First-principles data

compound & space group & case & method & remark & result & expt. \\
\hline
Y3RhGa3Si2 & P-62m & - & HSE06 & - & computed VBM–CBM gap 0.0 eV & - \\
Al$_2$Cu$_2$Te$_2$SeS & P1 & - & GGA-PBEsol & - & conduction-band effective mass 0.13 m0 & - \\
Au$_2$Ti & I4/mmm & biaxial ε$_∥$ = -1.2%, (100) plane & GGA-PBEsol & - & volume per atom 16 Å³/atom & unstrained Au2Ti (I4/mmm): volume = 16.74 Å³/atom (diffraction) \\
CuAu-ordered InCuS$_2$ & - & biaxial ε$_∥$ = +1%, (001) plane & PET-MAD-S 1.6+D3(BJ) (machine-learned potential) & without LO-TO splitting & top zone-centre optical mode 309 cm^-1 & unstrained InCuS2 (I-42d): highest zone-centre phonon = 328 cm⁻¹ (infrared spectroscopy) \\
Ag$_6$AsPS$_8$ & Pm & under uniaxial strain of -0.8% in the [100] direction & HSE06 & - & computed minimum vertical band gap 1.834 eV; strain energy E$_s$ 0.258 meV atom⁻¹; uniaxial stress σ (positive in tension) -0.449 GPa & - \\
K2GeH6 & P-3m1 & on the lattice of K2SiH6 & DD-RSH-CAM & - & computed VBM–CBM gap 3.0 eV & - \\
Be2PbS3 & P-3m1 & - & r2SCAN+D3(BJ) & - & E$_{form}$ -0.5 eV per atom & - \\
GeSSe & Cmmm & - & SevenNet-l3i5+D3(BJ) (machine-learned potential) & doubtful: it relaxed to a cell whose proportions differ from the given one's by over 8% & volume per atom 25 Å³/atom & - \\